DFT results

ScTiN (P-6m2) was studied in PET-OMat-S (machine-learned potential), where its elastic constant C44 equals 31.34 GPa, its Poisson's ratio (Hill average) equals 0.274, its longitudinal speed of sound in a polycrystal equals 6.877 km/s, its transverse speed of sound in a polycrystal equals 3.838 km/s and its elastic Debye temperature equals 526.5 K.

NbTi5C6 (P-3m1) was studied in PET-OMat-S (machine-learned potential), where its elastic constant C44 equals 177.2 GPa, its Poisson's ratio (Hill average) equals 0.228, its longitudinal speed of sound in a polycrystal equals 9.415 km/s, its transverse speed of sound in a polycrystal equals 5.591 km/s and its elastic Debye temperature equals 844.0 K.

anatase TiO2 (I41/amd) was studied in DFT (PBEsol), where its elastic constant C44 equals 46.99 GPa, its Poisson's ratio (Hill average) equals 0.362, its longitudinal speed of sound in a polycrystal equals 8.299 km/s, its transverse speed of sound in a polycrystal equals 3.855 km/s and its elastic Debye temperature equals 575.5 K. Measurements on TiO2 (P42/mnm) find a transverse speed of sound of 5.14 km/s (Voigt-Reuss-Hill average of measured elastic constants). Measurements on TiO2 (rutile, P42/mnm) find a longitudinal speed of sound of 9.253 km/s (single crystal, 298 K, Hill average from single-crystal constants, ultrasonic pulse). Measurements on TiO2 (tetragonal) find a Poisson's ratio of 0.268 (polycrystal, 293 K) and a Debye temperature of 760 K (single crystal).

Within PET-OMat-S (machine-learned potential), Pd2CuAl3 (P4/mmm) is found to have an elastic constant C44 of 77.95 GPa and a Poisson's ratio (Hill average) of 0.349.

Within MACE-MPA-0 (machine-learned potential), Mg4IrCuGe2 (P-6m2) is found to have an elastic constant C44 of 40.05 GPa, a Poisson's ratio (Hill average) of 0.278, a longitudinal speed of sound in a polycrystal of 4.762 km/s, a transverse speed of sound in a polycrystal of 2.640 km/s and an elastic Debye temperature of 337.0 K.

NaLiTe (P4/nmm) was studied in MACE-MPA-0 (machine-learned potential), where its elastic constant C44 equals 11.88 GPa, its Poisson's ratio (Hill average) equals 0.259, its longitudinal speed of sound in a polycrystal equals 3.596 km/s, its transverse speed of sound in a polycrystal equals 2.051 km/s and its elastic Debye temperature equals 231.4 K.

SrOs2O6 (P-31m) was studied in SOGGA11, where its elastic constant C44 equals 20.32 GPa, its highest zone-centre vibration of the computed cell equals 633.3 cm⁻¹, its Poisson's ratio (Hill average) equals 0.327, its longitudinal speed of sound in a polycrystal equals 4.247 km/s, its transverse speed of sound in a polycrystal equals 2.151 km/s and its elastic Debye temperature equals 290.4 K.

Within PET-OMat-S (machine-learned potential), Mg3Pd3In (R-3m) is found to have an elastic constant C44 of 23.24 GPa, a Poisson's ratio (Hill average) of 0.345, a longitudinal speed of sound in a polycrystal of 4.274 km/s, a transverse speed of sound in a polycrystal of 2.077 km/s and an elastic Debye temperature of 262.0 K.